DFT results

Sr6Te3SeS2 (C2/m), (010) surface, ending in Sr2TeS over Sr2TeSe, from the bulk band edges | r2SCAN+rVV10 | E_vac − E_CBM 2.42 eV
lacunar spinel Ta4GaSe8, (110)-oriented surface, 2 Se termination above Ta | r²SCAN | γ_surf 0.60 J/m²
Sr3Si0.5Ge0.5O (Pnma), random substitutional alloy | HSE | computed E_g 0.70 eV
epsilon-Sn2Au, (100)-oriented surface, Sn termination above Sn and Au | r²SCAN | out-of-plane displacement of outer tin atoms (positive away from the slab centre) 0.09 Å
Mg6ZrO8 (Fm-3m), N on O's site, site 8c at 0.25 0.25 0.25 | r2SCAN with HSE06 band edges (remark: The perfect crystal gains by a distortion that a defect or a carrier set off in another calculation, so it is probably unstable at 0 K, and these numbers are for the undistorted form) | ε(+/0) − E_v 1.04 eV | E_c − ε(+/0) 5.18 eV | ε(0/-) − E_v 2.22 eV | E_c − ε(0/-) 3.99 eV
Mo5Bi14O36 (C2), Mo-on-Bi antisite, multiplicity 4, Wyckoff letter c, fractional position 0.24, 0.0, 0.81 | r2SCAN with HSE06 band edges (remark: further charges may be stable) | zero-phonon transition energy for hole capture by the q = +2 defect 2.40 eV | Franck–Condon shift for hole capture at charge +2 0.69 eV | average phonon energy for hole capture in charge state +2 76 meV | ΔE_b (classical, nonradiative hole capture, q = +2) 1.05 eV | emission peak energy for radiative hole capture in charge state +2 1.71 eV | FWHM at room temperature of the luminescence from hole capture by a centre of charge +2 0.57 eV
ordered Mg0.75Hg0.25S (P-43m), Hg-on-Mg antisite, in the growth environment that most promotes this defect | r2SCAN with HSE06 band edges | formation energy for E_F in the middle of the band gap 0.08 eV
rutile PdO2 | r²SCAN | computed E_g 0.00 eV
K2AgSb (Cmcm), Ni on Ag's site | r2SCAN+rVV10 with HSE06 band edges | ZPL (e⁻ capture at q = +1) 1.35 eV | lattice relaxation energy for electron capture by the +1 charge state 0.20 eV | mean energy of the phonons coupled to electron capture by a center of charge +1 13 meV | lower bound on the electron–phonon coupling strength (Huang–Rhys S) for electron capture at defect charge +1 15.9 | classical CC-diagram barrier to nonradiative electron trapping by a defect of charge +1 1.65 eV | PL peak position for radiative electron capture by the +1 charge state 1.15 eV
Sn2HgMgAs4 (I-4), (001)-oriented surface, a half layer of As termination above MgSn, from the bulk band edges | HSE | IP 5.32 eV
MnSe2O5 (C2/c) | r2SCAN+U | volume 14.2 Å³/atom [measured: MnSe2O5 (Pbcn): volume = 14.21 Å³/atom (diffraction)]
Sn4Zn3BaO12 (Im-3), Al-on-Sn substitution | r2SCAN with HSE06 band edges | ε(3+/2+) − E_v 0.56 eV | E_c − ε(3+/2+) 2.39 eV | ε(0/-) − E_v 1.03 eV | E_c − ε(0/-) 1.92 eV
orpiment (As2S3), Ge-on-As substitution, at (0.38, 0.18, 0.01) on a 4e lattice site | DD-RSH-CAM | ε(+/0) − E_v 1.21 eV | E_c − ε(+/0) 1.82 eV | ε(0/-) − E_v 1.37 eV | E_c − ε(0/-) 1.66 eV
monoclinic ZrO2, Cl-on-O substitution neighboring a Ga-on-Zr substitution | PBE0 | pair binding energy for (Cl_O–Ga_Zr) (q = 0) formed from Cl_O (q = +1) + Ga_Zr (q = -1) (> 0 is attractive) 1.55 eV | pair binding energy for (Cl_O–Ga_Zr) (q = -2) formed from Cl_O (q = -1) + Ga_Zr (q = -1) (> 0 is attractive) 1.58 eV
TaSrF7 (P2_1/m), F self-interstitial | r2SCAN with HSE06 band edges (remark: further charges may be stable) | ZPL (e⁻ capture at q = 0) 4.69 eV | lattice relaxation energy for electron capture by the 0 charge state 2.55 eV | mean energy of the phonons coupled to electron capture by a center of charge 0 50 meV | lower bound on the electron–phonon coupling strength (Huang–Rhys S) for electron capture at defect charge 0 51.4 | classical CC-diagram barrier to nonradiative electron trapping by a defect of charge 0 0.45 eV | PL peak position for radiative electron capture by the 0 charge state 2.14 eV
cubic Sc2O3 (Ia-3), interstitial C | r2SCAN with HSE06 band edges (remark: further charges may be stable) | ZPL (e⁻ capture at q = +4) 2.92 eV | lattice relaxation energy for electron capture by the +4 charge state 1.65 eV | mean energy of the phonons coupled to electron capture by a center of charge +4 55 meV | lower bound on the electron–phonon coupling strength (Huang–Rhys S) for electron capture at defect charge +4 30.0 | classical CC-diagram barrier to nonradiative electron trapping by a defect of charge +4 0.25 eV | PL peak position for radiative electron capture by the +4 charge state 1.28 eV
WHoB4 (Pbam), (100)-oriented surface, B (out of HoWB) termination above B, HoW (out of HoWB) and B, from the bulk band edges | r²SCAN (remark: 4f levels left out) | E_vac − E_CBM 4.20 eV
ZnS, Cu migration by the interstitial mechanism, zinc-blende, charge +1 | HSE (remark: this method missed its lab check) | migration barrier in all three dimensions 0.48 eV
PtSi3P2 (P1), C-on-P substitution, Wyckoff 1a (0.94, 0.56, 0.6), at the chemical potential limit that most favors the defect | r2SCAN with HSE06 band edges | formation energy at the VBM for charge state 0 2.26 eV | formation energy at the VBM for charge state -1 2.27 eV
V2NiTe2O10 (P-1), (101)-oriented surface, O termination above a half layer of Te and O | r2SCAN+U | out-of-plane displacement of outer oxygen atoms (positive away from the slab centre) -0.17 Å
CuAlCOCl4 (P-1), (001) surface, ending in 2 Cl over CuAlCO | r2SCAN+rVV10 | tensile surface stress τ averaged over in-plane directions 0.0 N/m
Sn2Cu2La3 (Immm), (011)-oriented surface, a half layer of La termination above Sn | r²SCAN | work function 3.07 eV
sinoite (Si2N2O), N-on-O antisite neighboring an interstitial H atom | HSE (remark: shallow levels aren't counted) | highest charge state in which the defect is stable 1 e | min. stable charge state -2 e
ε-In2S3, (0001)-oriented surface, In termination above 3 S, from the bulk band edges | HSE | E_vac − E_CBM 5.85 eV
C15H12Br2N2O3 (Cc), vacant O site, 4a site (0.46, 0.21, 0.63), in equilibrium with the host's decomposition products | r2SCAN+rVV10 with HSE06 band edges (remark: Its formation energy is below zero at every Fermi level, so either the crystal takes up this defect in bulk, or a competing phase that would limit it isn't listed) | formation energy for E_F in the middle of the band gap -0.31 eV
diamond cubic Si, substitutional As neighboring substitutional S | HSE | total spin moment for q = +1 0 Bohr magnetons | total spin moment for q = 0 1 Bohr magnetons
Ca2RuIrO6 (C2/m), neutral Ca vacancy, Ca-rich | r²SCAN | E_form 6.45 eV
Ba2IrPtZn6 (Fm-3m), (110) surface, ending in Ba2IrPtZn2 over 4 Zn | r²SCAN | work function 2.86 eV
rutile SnO2 (P42/mnm), Ga on Sn's site next to In on Sn's site | PBE0 (remark: the host may rearrange around Ga_Sn–In_Sn(0)) | pair binding energy for (Ga_Sn–In_Sn) (q = 0) formed from Ga_Sn (q = 0) + In_Sn (q = 0) (> 0 is attractive) 0.79 eV
ordered MgSe0.75S0.25 (Pmn2_1), F-on-S substitution | DD-RSH-CAM | ε(+/0) − E_v 3.64 eV | E_c − ε(+/0) 1.18 eV | ε(0/-) − E_v 3.94 eV | E_c − ε(0/-) 0.87 eV
Gd2(C3H2O6)3·6H2O (R32), (0001) surface, ending in 3 H over 3 H and 3 O, from the bulk band edges | r2SCAN+rVV10 | E_vac − E_CBM 2.19 eV
HgBeS2 (I-42d), (110) surface, ending in S over HgBe, from the bulk band edges | r²SCAN | IP 6.11 eV